Hg4SeTe2S (Aem2) (-0.75% biaxial strain in the (001) plane) was studied in PBEsol, where its cell volume per atom equals 31 Å³ per atom.

Within optB88-vdW, monoclinic Zn$_{6}$SSe$_{5}$ (Cm, #8) is found to have an effective mass of electrons of 0.10 m₀.

Within PW91, monoclinic ZnHg$_{2}$S$_{3}$ (C2, #5) is found to have a calculated E$_{gap}$ of 1.3 eV.

monoclinic Zn$_{2}$MgO$_{3}$ (Cm, #8) was studied in LDA, where its calculated E$_{gap}$ equals 1.3 eV. In experiments on Zn2MgO3 (alloy, P63mc), the band gap is 3.99 eV (film, optical transmission).

Within PBEsol, rhombohedral Ag$_{3}$AsSe$_{3}$ (R3c, #161) ((0001) biaxial strain, ε = +0.75%) is found to have an a of 11.42 Å, a unit-cell parameter c of 8.278 Å, a ρ of 6.769 g/cm³, an average nearest-neighbor distance ⟨d$_{NN}$⟩ of 2.499 Å, a shortest As nearest-neighbour distance of 2.456 Å and a largest As–ligand distance in the first coordination shell of 2.456 Å. When unstrained Ag3AsSe3 (R3c) is measured, a = 11.299, c = 8.759 Å (diffraction).

InGaPAs (I212121) was studied in r²SCAN, where its formation energy equals -0.4 eV atom⁻¹.

diamond (carbon) ((110) biaxial strain, ε = +3%) was studied in PBE, where its calculated E$_{gap}$ equals 3.8 eV. As measured, C (diamond, Fd-3m) has a band gap of 5.45 eV (undoped).

Within r²SCAN, orthorhombic ordered Mn$_{2}$In$_{0.5}$Al$_{0.5}$B$_{2}$ (Cmmm, #65) is found to have a magnetic moment per atom of 1.1 μB per atom.

Within PBE+D3(BJ), orthorhombic AlB$_{3}$N$_{4}$ (Imm2, #44) (at p = 2 GPa) is found to have a largest N–ligand distance in the first coordination shell of 1.565 Å and a volume strain ε$_{V}$ of -5.492 %.

Within PET-MAD-S 1.6 (machine-learned potential), HgCdSeTe (R3m) is found to have a formation energy of -0.5 eV atom⁻¹.

Within r²SCAN, trigonal V$_{2}$Tl$_{3}$ScO$_{8}$ (P$\bar{3}$m1, #164) is found to have a magnetic moment per atom of 0.0 μB per atom.

Within PBE, trigonal Sn$_{2}$TaSe$_{6}$ (P$\bar{3}$m1, #164) is found to have a density of electronic states g(E) within roughly 0.2 eV on either side of the Fermi level of 0.261 states/eV per atom.

Within HSE06, monoclinic SnPbCl$_{4}$ (C2/m, #12) is found to have a calculated direct gap E$_{g}$,dir of 3.666 eV.

Within PBEsol, A15 SnTa$_{3}$ is found to have a density of electronic states g(E) within roughly 0.2 eV on either side of the Fermi level of 1.123 states/eV per atom.

rhombohedral Ir$_{6}$GeAs (R$\bar{3}$m, #166) was studied in PW91 (remark: doubtful: it includes the strain energy of another functional's geometry), where its formation energy equals 0.3 eV atom⁻¹.

cubic Co (cobalt) (Fm$\bar{3}$m, #225) was studied in LDA, where its density of electronic states g(E) within roughly 0.2 eV on either side of the Fermi level equals 1.300 states/eV per atom, its mean Fermi speed equals 3.383 10⁵ m/s, its spin polarisation near the Fermi level equals -49.57 %, its Voigt–Reuss–Hill shear modulus equals 128.3 GPa, its aggregate Young's modulus Y (VRH) equals 333.2 GPa and its second-order elastic constant C$_{11}$ equals 375.3 GPa. As measured, it has a Young's modulus of 199.7 GPa (β (fcc), 298 K) and a C11 of 225 GPa (298 K). As measured, Co (P63/mmc) has a shear modulus of 75 GPa.

A nanosheet of GaTe (gallium telluride) was studied in PBE, where its EA equals 3.9 eV.

GeS (P63/mmc) was studied in LDA, where its density of electronic states g(E) within roughly 0.2 eV on either side of the Fermi level equals 0.141 states/eV per atom.

Within SevenNet-l3i5 (machine-learned potential), rhombohedral TiLiO$_{2}$ (R$\bar{3}$m, #166) is found to have a cell volume per atom of 12 Å³ per atom.

Within GW (G₀W₀@PBE), T2-Al$_{2}$MgC$_{2}$ ((0001) biaxial strain, ε = +2.4%) is found to have a calculated E$_{gap}$ of 2.2 eV.

hexagonal ordered Mg$_{0.5}$Cd$_{0.5}$Se (P6$_{3}$mc, #186) was studied in PBE (remark: without LO-TO splitting), where its highest-frequency Γ mode without LO–TO splitting equals 302 cm^-1.

Within PBEsol, monoclinic ordered AlP$_{0.375}$As$_{0.625}$ (Pm, #6) (-1.2% [001] uniaxial strain) is found to have a calculated E$_{gap}$ of 1.2 eV.

orthorhombic AlGa$_{2}$Sb$_{3}$ (Imm2, #44) (+1% [100] uniaxial strain) was studied in PBE, where its a equals 4.457 Å, its unit cell dimension b equals 13.19 Å, its unit-cell parameter c equals 6.173 Å, its ρ equals 4.866 g/cm³, its average nearest-neighbor distance ⟨d$_{NN}$⟩ equals 2.691 Å and its shortest Al nearest-neighbour distance equals 2.699 Å.

Within PET-OMat-S (machine-learned potential), orthorhombic NbScGe$_{2}$ (Pmn2$_{1}$, #31) is found to have a formation energy of -0.6 eV atom⁻¹.